Calculated properties

Task: estimate the r2SCAN+rVV10 result for Ga2O5Se in Pbcm.
Answer: volume 13.8 Å³ per atom

Task: estimate the r2SCAN+rVV10 result for ZnHgAs4 in P41.
Answer: volume 24.8 Å³ per atom

Task: estimate the r2SCAN+rVV10 result for TiTa3N6 in P21/c.
Answer: volume 10.7 Å³ per atom

Q: What does r2SCAN+rVV10 give for Ir2Pd2S5 in Pc?
A: The volume is 16.9 Å³ per atom.

Task: estimate the r2SCAN result for GaZrSi2 in Imma.
Answer: volume 17.5 Å³ per atom

Task: estimate the r2SCAN result for tantalum monoxide (TaO) in R-3m.
Answer: volume 14.2 Å³ per atom
When TaO (Fm-3m) is measured, the volume is 10.81 Å³/atom (diffraction).

Task: estimate the r2SCAN+U+rVV10 result for Fe3LiK4Cl14 in C2/m.
Answer: volume 25.5 Å³ per atom

Q: What does r2SCAN+U give for Os2MnO6 in Pbcn?
A: The volume is 10.9 Å³ per atom.

Task: estimate the r2SCAN+rVV10 result for Mg2(SO4)S in P21/c.
Answer: volume 13.7 Å³ per atom

Q: What does r2SCAN give for SnBaSb2S6 in P-1?
A: The volume is 27.9 Å³ per atom.

Task: estimate the r2SCAN result for orthorhombic monopotassium phosphate.
Answer: volume 12.1 Å³ per atom
In the lab, it shows a volume of 11.85 Å³/atom (diffraction).

Task: estimate the r2SCAN+U result for Mn2F5 in C2/m.
Answer: volume 14.8 Å³ per atom

Task: estimate the r2SCAN+rVV10 result for Fe8NbZr3 in P-4m2.
Answer: volume 14.5 Å³ per atom

Q: What does r2SCAN+rVV10 give for Au2RuSe3 in Pca21?
A: The volume is 18.9 Å³ per atom.

Q: What does r2SCAN+rVV10 give for AgBaSb in I41md?
A: The volume is 31.5 Å³ per atom.
In the lab, AgBaSb (P63/mmc) shows a volume of 30.99 Å³/atom (diffraction).

Task: estimate the r2SCAN result for TiC10 in Cmmm.
Answer: volume 8.9 Å³ per atom